Computed values

1. ZnInGa₂ (space group P4₂/mnm): r²SCAN volume 21.5 Å³ per atom
2. Ta₂SiTe₄ (space group P2₁/c): r2SCAN+rVV10 volume 26.0 Å³ per atom
3. SnW₂O₈ (space group C2/c): r2SCAN+U volume 12.6 Å³ per atom
4. BaCuAs₂O₇ (space group P2₁/c): r2SCAN+U volume 14.6 Å³ per atom
5. Rb8Ta6O19 (space group I4/m): r²SCAN volume 19.4 Å³ per atom
6. ZrNb₆S₈ (space group P-6m2): r²SCAN volume 16.9 Å³ per atom
7. ZnBe2Se3 (space group I-4m2): r2SCAN+rVV10 volume 18.8 Å³ per atom
8. TlNbS3 (space group P21/c): r2SCAN+rVV10 volume 22.9 Å³ per atom
9. Ta₉MnFe₁₀Sb₁₀ (space group Pmm2): r²SCAN volume 17.3 Å³ per atom
10. Mg₃In₃Ge₂ (space group P6₃/mcm): r²SCAN volume 22.0 Å³ per atom
11. Cu₃AsO₃ (space group R3c), treated as non-magnetic: r2SCAN+U volume 14.8 Å³ per atom
12. CO₂-III: HSE06+D3 volume 15.4 Å³ per atom; vs expt.: CO2 (Pa-3): volume = 14.82 Å³/atom (150 K, diffraction)